Calculated properties

Fe1 Mn1 Ni2 (C2/m), +1% uniaxial strain along [100] by GGA-PBEsol (remark: not the ground state) -> density of states N(E) averaged over approximately EF ± 0.2 eV 1.530 states/eV per atom, average band velocity magnitude at EF 2.182 10⁵ m/s, spin polarization ratio near the Fermi energy 7.48 %, largest single-site spin moment (m_max) 2.157 Bohr magnetons
La1 O2 S1 Ti1 (P4/mmm), at 12 GPa by GGA-PBE -> density of states N(E) averaged over approximately EF ± 0.2 eV 0.351 states/eV per atom
Ni1 Ru2 Zn1 (P4/mmm) by GGA-PBE -> density of states N(E) averaged over approximately EF ± 0.2 eV 1.286 states/eV per atom, average band velocity magnitude at EF 3.113 10⁵ m/s
Ni1 Pd1 Te4 (P2/m), -3% biaxial strain in the (001) plane by vdW-DF-C09 -> density of states N(E) averaged over approximately EF ± 0.2 eV 0.495 states/eV per atom, strain energy 13.97 meV atom⁻¹, half-trace of the in-plane stress tensor (compression negative) -3.352 GPa
S4 Ta1 W1 (P-6m2), +2% biaxial strain in the (0001) plane by LDA -> density of states N(E) averaged over approximately EF ± 0.2 eV 0.402 states/eV per atom
C1 Cr1 N2 Ti2 (P-3m1) by MS2 -> density of states N(E) averaged over approximately EF ± 0.2 eV 0.248 states/eV per atom, spin polarization ratio near the Fermi energy -12.67 %, largest single-site spin moment (m_max) 2.444 Bohr magnetons
ordered ReS1.5Se0.5 (P3m1), on the lattice of W2S3Se by GGA-PBEsol -> density of states N(E) averaged over approximately EF ± 0.2 eV 0.782 states/eV per atom, spin polarization ratio near the Fermi energy 11.20 %, largest single-site spin moment (m_max) 0.216 Bohr magnetons
C2 Mo1 (P6_222) by LDA -> density of states N(E) averaged over approximately EF ± 0.2 eV 0.372 states/eV per atom
GeGa2Te4 (R-3m), -1.5% uniaxial strain along [0001] by optB86b-vdW -> density of states N(E) averaged over approximately EF ± 0.2 eV 0.432 states/eV per atom
Al4 Sr1 (I4/mmm), +1.5% biaxial strain in the (110) plane by GGA-PBEsol -> density of states N(E) averaged over approximately EF ± 0.2 eV 0.272 states/eV per atom, strain energy 3.727 meV atom⁻¹, half-trace of the in-plane stress tensor (compression negative) 1.831 GPa
Co1 Pd3 (P4/mmm), at 4 GPa by r²SCAN -> density of states N(E) averaged over approximately EF ± 0.2 eV 0.800 states/eV per atom, average band velocity magnitude at EF 3.772 10⁵ m/s, spin polarization ratio near the Fermi energy -60.80 %, largest single-site spin moment (m_max) 2.275 Bohr magnetons [lab value: Co1 Pd3 (alloy, Fm-3m) at ambient pressure: ordered moment 2 μB (for Co, neutron diffuse scattering)]
TiMoCoNi (F-43m), on the lattice of TiMoCoAl by RPBE -> density of states N(E) averaged over approximately EF ± 0.2 eV 1.437 states/eV per atom, average band velocity magnitude at EF 1.678 10⁵ m/s, spin polarization ratio near the Fermi energy 21.86 %, largest single-site spin moment (m_max) 0.288 Bohr magnetons
C1 Ge1 Pb2 (R3m) by WC -> density of states N(E) averaged over approximately EF ± 0.2 eV 0.242 states/eV per atom, average band velocity magnitude at EF 5.820 10⁵ m/s
Al2PSb (P4/mmm) by revPBE -> density of states N(E) averaged over approximately EF ± 0.2 eV 0.473 states/eV per atom
Ca2FeCoO6 (Fm-3m) by GGA-PBEsol -> density of states N(E) averaged over approximately EF ± 0.2 eV 0.397 states/eV per atom, spin polarization ratio near the Fermi energy -61.19 %, largest single-site spin moment (m_max) 2.593 Bohr magnetons
N5 Ta3 V2 (Amm2) by LDA -> density of states N(E) averaged over approximately EF ± 0.2 eV 0.116 states/eV per atom